* NiCuAg₂ [Cmmm, no. 65], superlattice, 1/1 stacking: PET-OMat-S (machine-learned potential) formation energy 0.13 eV/atom
* CuLaO₃ [R3̄c, no. 167]: DFT-PBEsol lattice constant a 5.480 Å, lattice constant c 13.04 Å, density 7.361 g/cm³, mean distance to the nearest neighbour 2.042 Å, mean distance from La to its 9 nearest neighbours 2.617 Å; vs lab value: a = 5.499, c = 13.217 Å (diffraction)
* MgCaPN₃ [Cm, no. 8], superlattice, 1/1 stacking: DFT-PBEsol volume 12.3 Å³/atom
* IrGe [Pnma]: optB86b-vdW (remark: doubtful) refractive index at 589 nm 3.399
* RuCoFeCr [Pmm2, no. 25], superlattice, 2/2 stacking: DFT-PBEsol (remark: doubtful) volume 11.3 Å³/atom
* Ga₃InP₂As₂ [P4̄m2, no. 115]: DFT (r2SCAN) volume 22.8 Å³/atom
* SnCuNi₂ [Amm2, no. 38]: DFT (LDA) density of states within about 0.4 eV of the Fermi level 0.575 states/eV per atom
* Al₂Ga₆SrBa [Pmn2₁, no. 31], superlattice, 2/2 stacking: DFT (r2SCAN) formation energy -0.44 eV/atom
* CdSbP [R3m, no. 160]: DFT-PBEsol formation energy 0.14 eV/atom
* Pb₂Co [I4/mcm, no. 140]: DFT (r2SCAN) formation energy 0.39 eV/atom
* ZnRbP [P6₃/mmc, no. 194]: optB88-vdW volume 26.7 Å³/atom
* Ni₂FeNb [P4/mmm, no. 123]: SCAN net magnetic moment 0.23 μB/atom
* tetragonal BaO2 [I4/mmm]: OFR2 mean electron effective mass 0.57 m_e
* Po₂Bi₂S, 2D sheet, bilayer, parallel stacking, Po over Bi: HSE06+D3 lattice constant a 4.287 Å, mean distance to the nearest neighbour 3.039 Å, height between the outermost atoms 17.49 Å, spacing of the two layers' centres 10.38 Å
* InMg₂Rh₃ [P4/mmm, no. 123]: PET-OMat-S (machine-learned potential) formation energy -0.47 eV/atom
* SbInO3 [R3c]: hybrid DFT (HSE06) (remark: doubtful) theoretical band gap 4.11 eV